{"formula": "In4GaSc3N8", "sg": "P3m1, no. 156", "xc": "DFT-PBEsol", "ΔH_f [eV per atom]": -0.73}
{"formula": "TlVO3", "sg": "Pbcm", "xc": "DFT-PBEsol", "ΔH_f [eV per atom]": -1.94}
{"formula": "Cs2CuAlI6", "sg": "P4/mmm", "xc": "DFT-PBEsol", "remark": "doubtful: it includes the strain energy of another functional's geometry", "ΔH_f [eV per atom]": -1.02}
{"formula": "FeGa13", "sg": "C2/m, no. 12", "xc": "DFT (r2SCAN)", "remark": "doubtful: it includes the strain energy of another functional's geometry", "ΔH_f [eV per atom]": 0.13}
{"formula": "Pt4AgLiIn2", "sg": "P4/mmm", "xc": "revTPSS", "remark": "doubtful: it includes the strain energy of another functional's geometry", "ΔH_f [eV per atom]": -0.43}
{"formula": "ZrAg", "sg": "Pm-3m, no. 221", "xc": "optB88-vdW", "remark": "doubtful: it includes the strain energy of another functional's geometry", "ΔH_f [eV per atom]": 0.01}
{"formula": "FeCoNi6", "sg": "P4/mmm, no. 123", "xc": "DFT-PBEsol", "ΔH_f [eV per atom]": -0.03}
{"formula": "TiZr2O6", "sg": "P-3m1, no. 164", "xc": "DFT-PBE", "ΔH_f [eV per atom]": -3.17}
{"formula": "NiPt2", "sg": "Fm-3m, no. 225", "xc": "PET-OMat-S (machine-learned potential)", "ΔH_f [eV per atom]": 0.22}
{"formula": "MgCdZn2Te4", "sg": "P-4m2", "xc": "DFT (r2SCAN)", "ΔH_f [eV per atom]": -0.67}
{"formula": "A15 V3Ge", "xc": "SevenNet-l3i5 (machine-learned potential)", "ΔH_f [eV per atom]": -0.34, "expt.": "formation enthalpy = -141.2 kJ/mol, or -0.3659 eV/atom (cubic, 298 K)"}
{"formula": "TiGa3O6", "sg": "R3, no. 146", "xc": "PW91", "remark": "doubtful: it includes the strain energy of another functional's geometry", "ΔH_f [eV per atom]": -2.05}
{"formula": "I-AuBr", "sg": "I41/amd", "xc": "PBE+D3(BJ)", "ΔH_f [eV per atom]": -0.15, "expt.": "AuBr (phase not stated): formation enthalpy = -3.34 kcal/mol (298.15 K)"}
{"formula": "Ba2ZrTiO6", "sg": "P4/mmm, no. 123", "case": "initial space group P4mm", "xc": "MACE-MPA-0 (machine-learned potential)", "ΔH_f [eV per atom]": -3.28}
{"formula": "TiN (titanium nitride)", "xc": "revPBE", "ΔH_f [eV per atom]": -1.80, "expt.": "formation enthalpy = -338.1 kJ/mol (298 K)"}
{"formula": "Pb6CdZnSe8", "sg": "P2/m, no. 10", "xc": "DFT-PBE", "ΔH_f [eV per atom]": -0.51}